Computed values

Task: estimate the DFT-r2SCAN result for BaLa$_2$TeO$_7$ (P2$_1$/c, monoclinic).
Answer: heat of formation -2.86 eV atom⁻¹

Q: What does DFT-r2SCAN give for Y$_8$MnIn$_3$ (P6$_3$mc, hexagonal)?
A: The size of the In NMR quadrupolar coupling C$_Q$ is 73.6 MHz and the position of the highest-frequency peak in the indium NQR spectrum is 12.2 MHz.

Task: estimate the DFT-r2SCAN result for Pd (palladium) (R$\bar{3}$m, rhombohedral).
Answer: G 55.3 GPa, Young's modulus 151 GPa, lateral contraction ratio ν 0.36, crystal density 11.8 g/cm³, bulk modulus 184 GPa and universal anisotropy index A^U 0.53
Measurements on Pd (Fm-3m) find a shear modulus of 44.1 GPa (polycrystal, 293 K) and a density of 12.02 g/cm³ (at STP). Measurements on Pd (fcc, Fm-3m) find a Young's modulus of 112 GPa (298 K), a Poisson's ratio of 0.39 and a bulk modulus of 193 GPa (298 K, from elastic constants).

Q: What does DFT-r2SCAN give for BaIn$_2$(P$_2$O$_7$)$_2$ (C2/c, monoclinic)?
A: The energy offset between the first and second valence bands is 0.00 eV.

Task: estimate the DFT-r2SCAN result for HfNbMn (Imma, orthorhombic).
Answer: size of the Nb NMR quadrupolar coupling C$_Q$ 58.7 MHz, position of the highest-frequency peak in the niobium NQR spectrum 9.60 MHz, zz component of the Mn electric-field-gradient tensor in its principal axis system 1.62 ×10²¹ V/m², manganese electric field gradient (EFG) asymmetry parameter 0.52, size of the Mn NMR quadrupolar coupling C$_Q$ 12.9 MHz and position of the highest-frequency peak in the manganese NQR spectrum 3.70 MHz

Q: What does r2SCAN+rVV10 give for Ba$_3$Pt$_2$Zn$_2$As$_4$ (P$\bar{3}$m1, trigonal)?
A: The density of states at the Fermi level with spin-orbit coupling is 0.40 per eV per atom.

Task: estimate the r2SCAN+rVV10 result for TaNb2VTe8 (R3m).
Answer: G 22.8 GPa, Young's modulus 56.0 GPa, lateral contraction ratio ν 0.23, crystal density 7.33 g/cm³, bulk modulus 29.3 GPa and universal anisotropy index A^U 1.7

Q: What does DFT-r2SCAN give for Hf2IrN2 (I4/mmm)?
A: The hafnium 5d occupation number per atom is 2.5, the centre of gravity of the occupied Hf 5d states with respect to the Fermi energy is -4.88 eV, the iridium 5d occupation number per atom is 7.8, the centre of gravity of the occupied Ir 5d states with respect to the Fermi energy is -3.87 eV, the nitrogen 2p occupation number per atom is 4.1 and the centre of gravity of the occupied N 2p states with respect to the Fermi energy is -6.00 eV.

Q: What does DFT-r2SCAN give for Ba3CuPtO6 (C2/c)?
A: The effective electron mass at 2° to the a direction is 4.9 m₀.

Q: What does DFT-r2SCAN give for LaCuGeN (P4/nmm, tetragonal)?
A: The C$_{11}$ is 179 GPa, the C$_{12}$ is 73.7 GPa, the C$_{13}$ is 85.5 GPa, the C$_{33}$ is 250 GPa, the C$_{44}$ is 74.7 GPa and the C$_{66}$ is 53.2 GPa.

Q: What does DFT-r2SCAN give for EuC2 (I4/mmm)?
A: The G is 30.1 GPa, the Young's modulus is 76.9 GPa, the lateral contraction ratio ν is 0.28, the crystal density is 5.82 g/cm³, the bulk modulus is 56.3 GPa and the universal anisotropy index A^U is 8.6.

Q: What does DFT-r2SCAN give for Sr$_6$In$_2$O (Fm$\bar{3}$m, cubic)?
A: The number of interstitial electrons per formula unit is 0.52.

Task: estimate the GW (G0W0 from r2SCAN) result for YBiV$_2$O$_8$ (I$\bar{4}$m2, tetragonal).
Answer: calculated E$_g$^dir 4.92 eV, QP weight at the VBM 0.76, quasiparticle weight at the conduction band minimum 0.74, calculated E$_g$ (with SOC) 4.49 eV and calculated direct band gap with SOC 4.64 eV
When Bi0.5Y0.5VO4 (alloy, I41/amd) is measured, the band gap is 2.7 eV (diffuse reflectance onset).

Q: What does r2SCAN + SOC give for BaSbO$_2$Cl (Cmcm, orthorhombic)?
A: The spin splitting ΔE$_{VB}$ is 0.00 meV, the valence-band linear Rashba/Dresselhaus spin-splitting coefficient is 0.00 eV Å, the energy separation of the spin-split conduction bands is 0.00 meV and the conduction band spin splitting parameter α$_c$ is 0.00 eV Å.

Q: What does DFT-r2SCAN give for La$_2$Al$_3$Ge$_4$ (Cmce, orthorhombic)?
A: The atomic volume is 20.8 Å³ per atom.

Q: What does r2SCAN+rVV10 give for BaAgSb$_2$ (P4/nmm, tetragonal)?
A: The distance between the nearest silver and antimony atoms is 2.80 Å, the d$_{NN}$(Sb–Sb) is 3.15 Å and the distance between the nearest barium and antimony atoms is 3.50 Å.

Task: estimate the DFT-r2SCAN result for MgH2 (Pnma).
Answer: ⟨q$_{Bader}$⟩(Mg) 1.71 e and ⟨q$_{Bader}$⟩(H) -0.85 e

Task: estimate the r2SCAN+U result for CoP3O9 (P-1).
Answer: distance between the nearest phosphorus and oxygen atoms 1.44 Å and distance between the nearest cobalt and oxygen atoms 1.88 Å

Task: estimate the DFT-r2SCAN result for Rh$_2$GeSb (Pmn2$_1$, orthorhombic).
Answer: ⟨ε$_2$^inter⟩ (800–2500 nm) 14

Task: estimate the DFT-r2SCAN result for RbUO$_2$(NO$_3$)$_3$ (rubidium uranyl nitrate) (R$\bar{3}$c, rhombohedral).
Answer: average Bader volume of Rb 26.6 Å³, average Bader volume of U 14.8 Å³, average Bader volume of N 6.1 Å³ and average Bader volume of O 16.1 Å³

Task: estimate the DFT-r2SCAN result for PtCu$_9$Au$_2$ (P4/mmm, tetragonal).
Answer: atomic volume 12.8 Å³ per atom

Task: estimate the DFT-r2SCAN result for HgSnTeO$_6$ (P$\bar{3}$1c, trigonal).
Answer: tellurium 5s occupation number per atom 0.7, occupied Te 5s band centre relative to the VBM -9.56 eV, tellurium 5p occupation number per atom 1.2, occupied Te 5p band centre relative to the VBM -5.24 eV, oxygen 2p occupation number per atom 5.0 and occupied O 2p band centre relative to the VBM -2.53 eV

Q: What does r2SCAN shifted to the HSE06 gap give for La2PdRhO6 (C2/m)?
A: The refractive index n$_a$ at 589 nm is 2.67, the RI (λ = 589 nm, ⊥ ab plane) is 3.39 and the RI at 589 nm (along b) is 3.79.

Q: What does DFT-r2SCAN give for Ca$_2$SiS$_8$O$_{28}$ (P2$_1$/c, monoclinic)?
A: The convex hull distance ΔE$_{hull}$ is 0.0 meV per atom, the atomization energy per atom is 4.58 eV atom⁻¹ and the crystal density is 2.60 g/cm³.